Calculated properties

| compound | space group | case | measured | method | remark | result |
|---|---|---|---|---|---|---|
| NaPrRuH6 (sodium praseodymium ruthenium hydride) | #129 | - | - | DFT (PBEsol) | - | ΔHf -0.5 eV/atom |
| PbAl2HfO6 (lead aluminum hafnium oxide) | #38 | - | - | HSE06 hybrid DFT | - | computed band gap Eg 4.8 eV |
| Ba2UCrO6 (barium uranium chromium oxide) | #225 | - | - | DFT (PBEsol) | - | cell volume per atom 14 Å^3/atom |
| Co8NiPt intermetallic | #156 | - | - | PET-OMat-S (machine-learned potential) | - | K0 176 GPa |
| CoRu2Sb (cobalt ruthenium antimonide) | #225 | +2% isotropic strain within the (111) plane | - | rVV10 | - | computed band gap Eg 0.0 eV |
| HfGe2 (hafnium digermanide) | #139 | - | - | vdW-DF3-opt2 | - | mean density of states in a window of roughly ±0.2 eV centred on EF 0.854 states/eV per atom; mean Fermi velocity ⟨vF⟩ 4.584 10⁵ m/s; energy per atom referenced to the Cmcm structure 232.9 meV/atom |
| Co3Cu3Sn2 intermetallic | #47 | - | - | DFT (PBEsol) | - | computed band gap Eg 0.0 eV |
| C6H5BrN2 | P-1 | at 1 GPa | - | DFT-LDA | doubtful | electron effective mass 5.33 m_e |
| Be2STe3Zn2 | #25 | P = 1.5 GPa | - | r2SCAN meta-GGA | - | hole eff. mass (directional harmonic avg.) 0.316 m_e; median of the energy distribution of optical transitions 5.582 eV |
| TaMnSe5 (tantalum manganese selenide) | #11 | uniaxially strained by -0.75% along [010] | - | rVV10 | not the ground state | longest Se bond length in the first coordination shell 2.818 Å; mean lateral strain ε_lat 0.194 % |
| HfZrSi2 (hafnium zirconium silicide) | #123 | - | - | WC | - | mean density of states in a window of roughly ±0.2 eV centred on EF 0.249 states/eV per atom; mean Fermi velocity ⟨vF⟩ 3.811 10⁵ m/s |
| YNi2Sb | P63/mmc | - | - | r2SCAN meta-GGA | - | density 7.790 g/cm3; average distance from each atom to its closest neighbor 2.647 Å; a-axis length 4.269 Å; c 8.859 Å; ⟨d⟩ from the Ni site to its 11 NNs 2.804 Å |
| Y3CuO (yttrium copper oxide) | #127 | - | - | r²SCAN+D3(BJ) | - | mean density of states in a window of roughly ±0.2 eV centred on EF 0.700 states/eV per atom |
| HLi2PS4 | #1 | uniaxially strained by -2% along [100] | - | DFT (PBEsol) | - | strain energy 0.174 meV/atom; uniaxial tensile stress (negative in compression) -0.194 GPa |
| SrCu2NiF8 (strontium copper nickel fluoride) | #10 | - | - | SOGGA | not the ground state; doubtful: it includes the strain energy of another functional's geometry | ΔHf -2.0 eV/atom |
| CIN | #160 | - | - | DFT-LDA | - | cell volume per atom 23 Å^3/atom |
| Fe5Co4Ni intermetallic | #83 | - | - | MEAM (force field) | - | K0 209 GPa |
| Hf2FeN (hafnium iron nitride) | #166 | - | - | mBEEF | doubtful: it includes the strain energy of another functional's geometry | ΔHf -0.9 eV/atom |
| Br (bromine) | #64 | P = 4 GPa | Br (Cmce) at ambient pressure: volume = 33.99 Å³/atom (250 K, diffraction) | r²SCAN+D3(BJ) | - | cell volume per atom 26 Å^3/atom |
| S3TeW2 | - | two-dimensional crystal | - | r²SCAN+rVV10 | doubtful | E_vac − E_CBM 4.3 eV |
| CGd2N2O2 | #164 | - | - | HSE06 hybrid DFT | - | maximum local spin moment 6.845 Bohr magnetons |
| MnPt7 intermetallic | #65 | - | - | mBEEF | - | mean density of states in a window of roughly ±0.2 eV centred on EF 1.034 states/eV per atom; spin polarisation near the Fermi level 13.10 %; maximum local spin moment 4.093 Bohr magnetons |
| Na2SnMoN4 (sodium tin molybdenum nitride) | #82 | - | - | HSE06 hybrid DFT | - | density 4.253 g/cm3; average distance from each atom to its closest neighbor 2.024 Å; a-axis length 5.307 Å; c 8.779 Å; ⟨d⟩ from the Sn site to its 4 NNs 2.035 Å |
| Li2O | P42/mnm | - | Li2O (Fm-3m): formation enthalpy = -599 kJ/mol (298 K) | r²SCAN+rVV10 | doubtful: it includes the strain energy of another functional's geometry | ΔHf -2.0 eV/atom |